First-principles data

Crystal, Symmetry, Case, experiment, Theory, Result
titanium dioxide, Pna21, +2% uniaxial strain along [010], unstrained TiO2 (P42/mnm): volume 10.41 Å³/atom (diffraction), Buckingham (force field), V/N 25.5 Å³ per atom
magnesium cyanamide, R-3m, -, -, DFT-HSE06, calculated bandgap energy 5.00 eV